Computed values

TiPt2NiSi4 (space group Pm, monoclinic) (ε_biax = +2% in the (010) plane, all other strains zero) was studied in DFT-PBE, where its calculated band gap equals 0.00 eV.

Within DFT (LDA), antiperovskite Mn3PdN (remark: not the ground state) is found to have a density of states within about 0.2 eV of the Fermi level of 1.091 states/eV per atom, a spin polarisation near the Fermi level of 3.91 % and a largest spin moment on one atom of 2.515 μB.

CuO (space group P63mc, hexagonal) was studied in DFT-PBE, where its volume equals 11.7 Å³/atom. In experiments on CuO (C2/c), the volume is 10.13 Å³/atom (diffraction).

MgPb2Se2Te (space group Imm2, orthorhombic) (+1.5% biaxial strain parallel to (010)) was studied in PBE0@PBE, where its calculated smallest direct gap equals 1.804 eV.

Within DFT (LDA), Cd2SSe (space group R-3m, rhombohedral) (remark: doubtful: it includes the strain energy of another functional's geometry) is found to have a formation energy of -0.57 eV/atom.

Within DFT-PBEsol, Ru4HfNbSi4 (space group P4/mmm) is found to have a volume of 14.9 Å³/atom.

Within PW91, RuNiAl3 (space group I4mm) is found to have a calculated band gap of 0.00 eV.

Within HSE06@PBE, Cd2MgZnTe4 (space group C2, monoclinic) is found to have a calculated band gap of 1.82 eV.